YSi5 [P-3m1] was studied in DFT-r2SCAN, where its volume per atom equals 19.8 A^3/atom.

As measured, Ge2ON2 (Cmc21) has a volume of 13.68 Å³/atom (diffraction). Within DFT-r2SCAN, orthorhombic Ge₂ON₂ [Pnma] is found to have a volume per atom of 13.3 A^3/atom.

Experiment gives MgF2 (P42/mnm) a volume of 10.73 Å³/atom (diffraction). Within r2SCAN+U, alpha-PbO2-type magnesium fluoride is found to have a volume per atom of 10.7 A^3/atom.

BaMgSn2Se6 [Pnma] (no spin) was studied in DFT-r2SCAN, where its volume per atom equals 27.6 A^3/atom.

Within DFT-r2SCAN, monoclinic Cr₃Tb₃Te₄ [Pm] is found to have a volume per atom of 29.0 A^3/atom.

Within DFT-r2SCAN, rhombohedral Ga₅InN₄ [R3m] is found to have a volume per atom of 13.5 A^3/atom.

trigonal aluminum monofluoride [P321] was studied in DFT-r2SCAN, where its volume per atom equals 12.8 A^3/atom.

Ge2S4F [P21/c] was studied in r2SCAN+rVV10, where its volume per atom equals 23.2 A^3/atom.

orthorhombic ZrSr₃O₅ [Pmc2₁] was studied in DFT-r2SCAN, where its volume per atom equals 16.2 A^3/atom.

monoclinic Pd₉Ni₂MgTe₂ [C2/m] was studied in DFT-r2SCAN, where its volume per atom equals 16.2 A^3/atom.

Within r2SCAN+rVV10, triclinic AgCu₃PO₂ [P1] is found to have a volume per atom of 12.7 A^3/atom.

Within r2SCAN+U, SrTmCuFeO5 [P4mm] is found to have a volume per atom of 12.2 A^3/atom.

TiW2O6 [Pmn21] was studied in r2SCAN+U, where its volume per atom equals 11.3 A^3/atom.

orthorhombic SnPbS₃ [Pnma] was studied in r2SCAN+rVV10, where its volume per atom equals 23.5 A^3/atom.

Within r2SCAN+rVV10, triclinic BPTeSe₃ [P1] is found to have a volume per atom of 24.0 A^3/atom.

Within r2SCAN+rVV10, monoclinic Au₃Sc₂P₄ [P2₁/c] is found to have a volume per atom of 19.9 A^3/atom.

Measurements on TaB (Cmcm) find a volume of 11.21 Å³/atom (diffraction). orthorhombic tantalum monoboride [Pnma] (nonmagnetic calculation) was studied in DFT-r2SCAN, where its volume per atom equals 11.2 A^3/atom.

Within DFT-r2SCAN, cubic BeB₃N₄ [P-43m] is found to have a volume per atom of 6.2 A^3/atom.

Within DFT-r2SCAN, orthorhombic WSnRaO₆ [Pnma] is found to have a volume per atom of 14.2 A^3/atom.

Ga3WN5 [Cmc21] was studied in DFT-r2SCAN, where its volume per atom equals 10.6 A^3/atom.

As measured, MgTi2O5 (Cmcm) has a volume of 11.37 Å³/atom (diffraction). karrooite (magnesium dititanate) (nonmagnetic calculation) was studied in r2SCAN+U, where its volume per atom equals 11.4 A^3/atom.

Within r2SCAN+rVV10, rhombohedral Sn₂GeAs₄ [R-3] is found to have a volume per atom of 24.1 A^3/atom.

Within DFT-r2SCAN, cubic Ba₄KB₃N₆ [Im-3m] is found to have a volume per atom of 18.6 A^3/atom.

Within DFT-r2SCAN, BaZr3O4N2 [Cm] is found to have a volume per atom of 17.6 A^3/atom.

Within r2SCAN+rVV10, monoclinic WIrSe₅ [P2₁/c] is found to have a volume per atom of 22.4 A^3/atom.

Within DFT-r2SCAN, tetragonal OsThSiO [P4/nmm] is found to have a volume per atom of 16.8 A^3/atom.

Within DFT-r2SCAN, Ho2Mn2Fe2Ge2CN [C2/m] is found to have a volume per atom of 14.4 A^3/atom.

monoclinic Al₃MnCa₂ [C2] was studied in DFT-r2SCAN, where its volume per atom equals 21.3 A^3/atom.

monoclinic Mo₄Fe₄MnMg₃O₁₆ [C2/m] was studied in r2SCAN+U, where its volume per atom equals 11.3 A^3/atom.

monoclinic Co₄BaF₁₂ [C2/m] was studied in r2SCAN+U, where its volume per atom equals 14.7 A^3/atom.

Within r2SCAN+rVV10, BiHg3SeS3Br [P213] is found to have a volume per atom of 29.2 A^3/atom.

Within r2SCAN+rVV10, orthorhombic Mn₂Y₂Te₅ [Immm] is found to have a volume per atom of 32.4 A^3/atom.